Computed values

compound; symmetry; system; lab value; functional; remark; result
wurtzite BP; P6₃mc, #186; -; BP (F-43m): volume 11.68 Å³/atom (diffraction); rev-vdW-DF2; -; volume 11.8 Å³/atom
triclinic LiCuMn₂O₄; P1̄, #2; -3.6% (001) biaxial strain; -; DFT (PBE); -; largest spin moment on one atom 3.616 μB
monoclinic Sn₂PtS₃Se₃; Cm, #8; +2.4% (001) biaxial strain; -; r²SCAN+rVV10; -; "energy relative to the unstrained cell 12.42 meV/atom; mean in-plane stress, positive in tension 3.487 GPa"
rhombohedral AgCu₃O₂; R3̄m, #166; -; -; DFT (PBEsol); -; volume 13.8 Å³/atom
tetragonal ZrO₂; -; -3% (001) biaxial strain; -; rigid-ion Morse (force field); doubtful; "energy relative to the unstrained cell 49.51 meV/atom; mean in-plane stress, positive in tension -25.26 GPa"
trigonal ordered AlSe₀.₇₅S₀.₂₅; P3m1, #156; -; -; revPBE+D3(BJ); -; volume 23.0 Å³/atom
monoclinic PtPdTe₄; P2₁/c, #14; uniaxial [001] strain of +1.2%; -; r2SCAN meta-GGA; -; "lattice constant a 6.642 Å; lattice constant b 6.640 Å; lattice constant c 6.722 Å; density 9.095 g/cm³; mean distance to the nearest neighbour 2.733 Å; shortest distance from Te to its first shell of neighbours 2.725 Å"
monoclinic ordered Cd₀.₂₅Zn₀.₇₅O; Cm, #8; -; -; DFT (PBEsol); doubtful: the gap is so narrow that the bands may be inverted; mean electron mass 0.07 m_e
CdZnS2; P3m1; -; -; Stillinger-Weber (force field); -; volume 22.2 Å³/atom
monoclinic Ta₃VO₁₀; Pm, #6; uniaxial [010] strain of -3%; -; DFT (PBE); -; "longest distance from O to its first shell of neighbours 2.259 Å; mean transverse strain 0.953 %"
Zr2NbN3; P-3m1; +3.6% biaxial strain in the (11-20) plane; -; DFT (PBE); -; volume 12.2 Å³/atom
tetragonal TiWRu₂; P4/mmm, #123; -; -; rSCAN; -; "density of states within about 0.2 eV of the Fermi level 0.675 states/eV per atom; mean Fermi velocity 4.654 10⁵ m/s"
KLiNb2S6; R32; -; -; DFT (PBEsol); -; energy of formation -0.94 eV/atom
orthorhombic ordered PbZr₀.₅Ti₀.₅O₃; Pmm2, #25; -; -; mBJ; doubtful; mean electron mass 1.32 m_e
monoclinic ordered W₀.₇₅Mo₀.₂₅; P2/m, #10; -; -; DFT (PBE); -; density of states within about 0.2 eV of the Fermi level 0.490 states/eV per atom
normal spinel MgGa₂O₄; -; -; -; DFT (PBE); -; "transverse speed of sound in a polycrystal 3.883 km/s; elastic Debye temperature 584.5 K"